{"compound": "monoclinic Au₂HgS₃SeSi", "space_group": "Cm", "method": "r2SCAN meta-GGA", "density [g/cm³]": 6.923, "mean distance to the nearest neighbour [Å]": 2.262, "lattice constant a [Å]": 8.626, "lattice constant b [Å]": 7.682, "lattice constant c [Å]": 7.140, "β of the conventional cell [°]": 126.0}
{"compound": "monoclinic ordered Ta₀.₂₅Nb₀.₇₅As₀.₅P₀.₅", "space_group": "Cm", "method": "r2SCAN meta-GGA", "density [g/cm³]": 8.341, "mean distance to the nearest neighbour [Å]": 2.554, "lattice constant a [Å]": 12.08, "lattice constant b [Å]": 3.387, "lattice constant c [Å]": 6.806, "β of the conventional cell [°]": 106.3}
{"compound": "tetragonal AlNO₄", "space_group": "I-4", "method": "r2SCAN meta-GGA", "density [g/cm³]": 2.672, "mean distance to the nearest neighbour [Å]": 1.439, "lattice constant a [Å]": 4.511, "lattice constant c [Å]": 6.410, "mean distance from the N site to its 4 nearest neighbours [Å]": 1.372}
{"compound": "monoclinic FrCs₂K₃Br₆ (francium cesium potassium bromide)", "space_group": "C2/m", "method": "r2SCAN meta-GGA", "density [g/cm³]": 3.529, "mean distance to the nearest neighbour [Å]": 3.409, "lattice constant a [Å]": 8.494, "lattice constant b [Å]": 14.71, "lattice constant c [Å]": 8.653, "β of the conventional cell [°]": 109.1}
{"compound": "MgAl", "space_group": "Cmcm", "method": "GGA-PBEsol", "density [g/cm³]": 2.209, "mean distance to the nearest neighbour [Å]": 2.842, "lattice constant a [Å]": 2.968, "lattice constant b [Å]": 11.05, "lattice constant c [Å]": 4.704, "mean distance from the Al site to its 11 nearest neighbours [Å]": 2.948}
{"compound": "orthorhombic InNbO₄ (indium niobium oxide)", "space_group": "Cmmm", "method": "HSE06 hybrid DFT", "density [g/cm³]": 6.127, "mean distance to the nearest neighbour [Å]": 1.995, "lattice constant a [Å]": 6.731, "lattice constant b [Å]": 6.980, "lattice constant c [Å]": 3.135, "mean distance from the In site to its 6 nearest neighbours [Å]": 2.154}
{"compound": "Pd2HfGe2", "space_group": "I4/mmm", "method": "r2SCAN meta-GGA", "density [g/cm³]": 10.63, "mean distance to the nearest neighbour [Å]": 2.540, "lattice constant a [Å]": 3.979, "lattice constant c [Å]": 10.58, "mean distance from the Pd site to its 4 nearest neighbours [Å]": 2.473}
{"compound": "L12 Pt₃Zr", "space_group": "Pm-3m", "method": "r2SCAN meta-GGA", "density [g/cm³]": 17.26, "mean distance to the nearest neighbour [Å]": 2.844, "lattice constant a [Å]": 4.022, "mean distance from the Zr site to its 12 nearest neighbours [Å]": 2.844, "expt.": "a = 3.99 Å (diffraction)"}
{"compound": "AgAuIn2", "space_group": "P-3m1", "method": "r2SCAN meta-GGA", "density [g/cm³]": 9.813, "mean distance to the nearest neighbour [Å]": 2.832, "lattice constant a [Å]": 4.294, "lattice constant c [Å]": 5.664, "mean distance from the Ag site to its 8 nearest neighbours [Å]": 2.867}
{"compound": "tetragonal LaAg₄Si₂ (lanthanum silver silicide)", "space_group": "I4/mmm", "method": "r2SCAN meta-GGA", "density [g/cm³]": 7.785, "mean distance to the nearest neighbour [Å]": 2.775, "lattice constant a [Å]": 7.014, "lattice constant c [Å]": 5.434, "mean distance from the Si site to its 10 nearest neighbours [Å]": 2.846}
{"compound": "triclinic CsS₂SnTe", "space_group": "P1", "method": "GGA-PBEsol", "density [g/cm³]": 4.164, "mean distance to the nearest neighbour [Å]": 2.643, "lattice constant a [Å]": 7.100, "lattice constant b [Å]": 7.486, "lattice constant c [Å]": 7.856, "mean distance from S to its nearest neighbour [Å]": 2.269}
{"compound": "orthorhombic Hf₃Ru intermetallic", "space_group": "Immm", "method": "r2SCAN meta-GGA", "density [g/cm³]": 13.59, "mean distance to the nearest neighbour [Å]": 2.767, "lattice constant a [Å]": 3.292, "lattice constant b [Å]": 4.832, "lattice constant c [Å]": 9.781, "mean distance from the Hf site to its 8 nearest neighbours [Å]": 2.995}
{"compound": "tetragonal Heusler FeRh₂Sb", "method": "r2SCAN meta-GGA", "density [g/cm³]": 10.71, "mean distance to the nearest neighbour [Å]": 2.723, "lattice constant a [Å]": 4.030, "lattice constant c [Å]": 7.323, "mean distance from the Fe site to its 12 nearest neighbours [Å]": 2.765, "expt.": "a = 4.07, c = 6.96 Å"}
{"compound": "monoclinic ClKO₂", "space_group": "C2/c", "method": "GGA-PBEsol", "density [g/cm³]": 2.136, "mean distance to the nearest neighbour [Å]": 1.859, "lattice constant a [Å]": 7.142, "lattice constant b [Å]": 7.067, "lattice constant c [Å]": 7.171, "β of the conventional cell [°]": 113.7}
{"compound": "tetragonal NbNi intermetallic", "space_group": "P4/mmm", "method": "r2SCAN meta-GGA", "density [g/cm³]": 8.978, "mean distance to the nearest neighbour [Å]": 2.703, "lattice constant a [Å]": 2.713, "lattice constant c [Å]": 3.809, "mean distance from the Nb site to its 12 nearest neighbours [Å]": 2.707}
{"compound": "monoclinic ordered Cd₀.₅Zn₀.₅GeO₂", "space_group": "Pm", "method": "HSE06 hybrid DFT", "density [g/cm³]": 5.366, "mean distance to the nearest neighbour [Å]": 1.934, "lattice constant a [Å]": 4.943, "lattice constant b [Å]": 3.017, "lattice constant c [Å]": 8.037, "β of the conventional cell [°]": 91.89}
{"compound": "orthorhombic RbLi₂Bi intermetallic", "space_group": "Pmmn", "method": "HSE06 hybrid DFT", "density [g/cm³]": 4.103, "mean distance to the nearest neighbour [Å]": 3.039, "lattice constant a [Å]": 4.874, "lattice constant b [Å]": 7.450, "lattice constant c [Å]": 6.874, "mean distance from the Rb site to its 12 nearest neighbours [Å]": 3.889}
{"compound": "rhombohedral NiMn intermetallic", "space_group": "R-3m", "method": "r2SCAN meta-GGA", "density [g/cm³]": 7.716, "mean distance to the nearest neighbour [Å]": 2.509, "lattice constant a [Å]": 2.617, "lattice constant c [Å]": 24.73, "mean distance from the Mn site to its 12 nearest neighbours [Å]": 2.610}
{"compound": "orthorhombic YCuHfS₄ (yttrium copper hafnium sulfide)", "space_group": "Imma", "method": "r2SCAN meta-GGA", "density [g/cm³]": 5.061, "mean distance to the nearest neighbour [Å]": 2.422, "lattice constant a [Å]": 7.431, "lattice constant b [Å]": 7.593, "lattice constant c [Å]": 10.68, "mean distance from the Y site to its 6 nearest neighbours [Å]": 2.703}
{"compound": "triclinic Ga₂MgSe₃Te", "space_group": "P1", "method": "GGA-PBEsol", "density [g/cm³]": 4.711, "mean distance to the nearest neighbour [Å]": 2.475, "lattice constant a [Å]": 5.770, "lattice constant b [Å]": 5.891, "lattice constant c [Å]": 6.767, "mean distance from Te to its 3 nearest neighbours [Å]": 2.671}
{"compound": "monoclinic BrClFr₃H", "space_group": "C2/m", "method": "r2SCAN meta-GGA", "density [g/cm³]": 4.911, "mean distance to the nearest neighbour [Å]": 3.465, "lattice constant a [Å]": 26.14, "lattice constant b [Å]": 4.984, "lattice constant c [Å]": 8.639, "β of the conventional cell [°]": 109.3}
{"compound": "trigonal Nb₄Ru₃Mo₂ intermetallic", "space_group": "P-3m1", "method": "r2SCAN meta-GGA", "density [g/cm³]": 10.02, "mean distance to the nearest neighbour [Å]": 2.668, "lattice constant a [Å]": 4.487, "lattice constant c [Å]": 8.242, "mean distance from the Ru site to its first shell of neighbours [Å]": 2.893}
{"compound": "Cu3AuIn8", "space_group": "Pm-3m", "method": "r2SCAN meta-GGA", "density [g/cm³]": 8.380, "mean distance to the nearest neighbour [Å]": 2.744, "lattice constant a [Å]": 6.373, "mean distance from Au to its 8 nearest neighbours [Å]": 2.833, "mean distance from Cu to its 8 nearest neighbours [Å]": 2.736}
{"compound": "monoclinic O₈PbSi₂Sn", "space_group": "C2/m", "method": "r2SCAN meta-GGA", "density [g/cm³]": 6.853, "mean distance to the nearest neighbour [Å]": 1.843, "lattice constant a [Å]": 9.075, "lattice constant b [Å]": 5.986, "lattice constant c [Å]": 4.553, "β of the conventional cell [°]": 91.69}
{"compound": "CsAgPtF6", "space_group": "P312", "method": "r2SCAN meta-GGA", "density [g/cm³]": 4.779, "mean distance to the nearest neighbour [Å]": 2.119, "lattice constant a [Å]": 6.030, "mean distance from the Cs site to its 6 nearest neighbours [Å]": 2.985}
{"compound": "monoclinic In₂CuSn intermetallic", "space_group": "Pm", "method": "GGA-PBEsol", "density [g/cm³]": 7.931, "mean distance to the nearest neighbour [Å]": 2.904, "β of the conventional cell [°]": 90.04}
{"compound": "orthorhombic LaZr₂CoIr intermetallic", "space_group": "Cmcm", "method": "r2SCAN meta-GGA", "density [g/cm³]": 8.865, "mean distance to the nearest neighbour [Å]": 2.691, "lattice constant a [Å]": 6.400, "lattice constant b [Å]": 10.49, "lattice constant c [Å]": 6.392, "mean distance from the Zr site to its 4 nearest neighbours [Å]": 2.660}
{"compound": "rhombohedral RbTlPb₂Cl₆ (rubidium thallium lead chloride)", "space_group": "R3", "method": "HSE06 hybrid DFT", "density [g/cm³]": 4.356, "mean distance to the nearest neighbour [Å]": 2.952, "lattice constant a [Å]": 7.875, "lattice constant c [Å]": 19.52, "mean distance from the Rb site to its 6 nearest neighbours [Å]": 3.372}
{"compound": "monoclinic ordered Ba₀.₅Sr₀.₅ScS₃", "space_group": "Cm", "method": "r2SCAN meta-GGA", "density [g/cm³]": 3.235, "mean distance to the nearest neighbour [Å]": 2.486, "lattice constant a [Å]": 13.83, "lattice constant b [Å]": 5.181, "lattice constant c [Å]": 7.557, "β of the conventional cell [°]": 106.0}
{"compound": "monoclinic C₂NbSiW₂", "space_group": "Cm", "method": "GGA-PBEsol", "density [g/cm³]": 11.57, "mean distance to the nearest neighbour [Å]": 2.207, "lattice constant a [Å]": 8.255, "lattice constant b [Å]": 2.960, "lattice constant c [Å]": 6.104, "β of the conventional cell [°]": 99.23}
{"compound": "rhombohedral Ag₅Sn intermetallic", "space_group": "R32", "method": "r2SCAN meta-GGA", "density [g/cm³]": 9.989, "mean distance to the nearest neighbour [Å]": 2.942, "lattice constant a [Å]": 5.125, "lattice constant c [Å]": 14.43, "mean distance from the Ag site to its 12 nearest neighbours [Å]": 2.954}
{"compound": "trigonal O₂SSc₂", "space_group": "P-3m1", "method": "r2SCAN meta-GGA", "density [g/cm³]": 3.783, "mean distance to the nearest neighbour [Å]": 2.228, "lattice constant a [Å]": 3.532, "lattice constant c [Å]": 6.257, "mean distance from the S site to its 18 nearest neighbours [Å]": 3.112}